Na2HgTe2 (#139); r²SCAN+D3(BJ); minimum optical phonon frequency ω_min at the Γ point (imaginary modes negative) -25.73 1/cm; average high-frequency dielectric constant 4.774; polarization-averaged long-wavelength refractive index 2.185
La4Au2O (I4/mmm); DFT-PBEsol; minimum optical phonon frequency ω_min at the Γ point (imaginary modes negative) 40.22 1/cm
BeGaAlTe4 (#82), under biaxial strain of -0.8% in the (001) plane; PET-MAD-S 1.6+D3(BJ) (machine-learned potential); minimum optical phonon frequency ω_min at the Γ point (imaginary modes negative) 74.26 1/cm
Pb3S2BrCl (#8); DFT (r2SCAN); minimum optical phonon frequency ω_min at the Γ point (imaginary modes negative) 36.41 1/cm
Hf2GaBi3 (#115), (001) plane strained biaxially by -4.5%, remaining dimensions unchanged; DFT (r2SCAN); minimum optical phonon frequency ω_min at the Γ point (imaginary modes negative) 69.32 1/cm
BaRh2GeAs (#107); hybrid DFT (HSE06); minimum optical phonon frequency ω_min at the Γ point (imaginary modes negative) 80.06 1/cm
Sn4HfS4Se6 (#156); PET-OMAD-S+D3(BJ) (machine-learned potential); minimum optical phonon frequency ω_min at the Γ point (imaginary modes negative) 17.52 1/cm
TiCr5Ga2 (P-4m2); MACE-MPA-0 (machine-learned potential); minimum optical phonon frequency ω_min at the Γ point (imaginary modes negative) 135.9 1/cm
GaAlB2N4 (#38), under biaxial strain of -1.5% in the (001) plane; DFT (r2SCAN); minimum optical phonon frequency ω_min at the Γ point (imaginary modes negative) 200.3 1/cm
Pb2GeSe2Te (#156), at the lattice parameters of Pb2SnSe2Te; DFT (r2SCAN); minimum optical phonon frequency ω_min at the Γ point (imaginary modes negative) 24.80 1/cm
MoGeO2 (#12), under biaxial strain of -2% in the (010) plane; DFT (r2SCAN); minimum optical phonon frequency ω_min at the Γ point (imaginary modes negative) 75.24 1/cm
MgGeBi2 (#122); DFT-PBEsol; minimum optical phonon frequency ω_min at the Γ point (imaginary modes negative) 12.60 1/cm
CuSiAsS (#160); DFT (LDA); minimum optical phonon frequency ω_min at the Γ point (imaginary modes negative) 70.84 1/cm
elpasolite-type Cs2NaAlF6, under biaxial strain of -2% in the (001) plane; hybrid DFT (HSE06); minimum optical phonon frequency ω_min at the Γ point (imaginary modes negative) 78.80 1/cm
MgCd4O5 (I4/m); SevenNet-l3i5 (machine-learned potential); minimum optical phonon frequency ω_min at the Γ point (imaginary modes negative) 95.24 1/cm
Rb2HfF4Cl2 (#12); SevenNet-0 (machine-learned potential); minimum optical phonon frequency ω_min at the Γ point (imaginary modes negative) 38.68 1/cm
ZnSnF6 (#148); DFT (r2SCAN); minimum optical phonon frequency ω_min at the Γ point (imaginary modes negative) 121.6 1/cm
CdHgZn2S4 (#160); SevenNet-0 (machine-learned potential); minimum optical phonon frequency ω_min at the Γ point (imaginary modes negative) 28.66 1/cm
TiMoSi (P4/nmm); hybrid DFT (HSE06); minimum optical phonon frequency ω_min at the Γ point (imaginary modes negative) 139.7 1/cm
PbBiF5 (#15); DFT (r2SCAN); minimum optical phonon frequency ω_min at the Γ point (imaginary modes negative) -57.95 1/cm; average high-frequency dielectric constant 2.766; polarization-averaged long-wavelength refractive index 1.663
LiNbOsSn (#216); SevenNet-l3i5+D3(BJ) (machine-learned potential); minimum optical phonon frequency ω_min at the Γ point (imaginary modes negative) 118.3 1/cm
LaSe2 (#71), under biaxial strain of +2.25% in the (010) plane; DFT (r2SCAN); minimum optical phonon frequency ω_min at the Γ point (imaginary modes negative) -48.55 1/cm; average high-frequency dielectric constant 6.405; polarization-averaged long-wavelength refractive index 2.531
BaSrSbI (R3m); HISS; minimum optical phonon frequency ω_min at the Γ point (imaginary modes negative) 48.67 1/cm
ZrSn3S7Se (#160); DFT (r2SCAN); minimum optical phonon frequency ω_min at the Γ point (imaginary modes negative) 30.66 1/cm; average κL at 300 K 1.973 W/m-K; phonon thermal conductivity κph in the plane normal to c at 300 K 1.904 W/m-K; κL along the c axis at 300 K 2.110 W/m-K; κl,avg (300 K, no isotope scattering) 1.986 W/m-K
MgRuGa (Cmcm); DFT-PBEsol; minimum optical phonon frequency ω_min at the Γ point (imaginary modes negative) 63.75 1/cm; electron-phonon coupling constant λ 0.362; electronic mean free path at T = 300 K 5.717 nm
Zn5SSe4 (#160), under biaxial strain of -1.2% in the (11-20) plane; DFT (r2SCAN); minimum optical phonon frequency ω_min at the Γ point (imaginary modes negative) 38.75 1/cm
Pt5GaP (P4/mmm); DFT-PBEsol; minimum optical phonon frequency ω_min at the Γ point (imaginary modes negative) 61.43 1/cm
Zn4SeTe3 (#115); DFT-PBEsol; minimum optical phonon frequency ω_min at the Γ point (imaginary modes negative) 47.40 1/cm; average κL at 300 K 11.98 W/m-K; phonon thermal conductivity κph in the plane normal to c at 300 K 12.37 W/m-K; κL along the c axis at 300 K 11.21 W/m-K; κl,avg (300 K, no isotope scattering) 12.37 W/m-K
CrCu3As2 (#115); DFT-PBEsol; minimum optical phonon frequency ω_min at the Γ point (imaginary modes negative) 80.59 1/cm
Co3Ag2Sn (C2/m); PET-OMat-S (machine-learned potential); minimum optical phonon frequency ω_min at the Γ point (imaginary modes negative) 58.85 1/cm
Bi4P2S3 (#164); HSE06+D3; minimum optical phonon frequency ω_min at the Γ point (imaginary modes negative) 17.12 1/cm
HfSiO4 (I41/amd); DFT (r2SCAN); minimum optical phonon frequency ω_min at the Γ point (imaginary modes negative) 144.5 1/cm; average κL at 300 K 20.03 W/m-K; phonon thermal conductivity κph in the plane normal to c at 300 K 19.41 W/m-K; κL along the c axis at 300 K 21.27 W/m-K; κl,avg (300 K, no isotope scattering) 20.17 W/m-K [experiment: thermal conductivity 11 W/(m K) (polycrystal, 295 K), thermal conductivity 13.3 W/(m K) (polycrystal, 97.6% dense, 303 K, laser flash and hot disk)]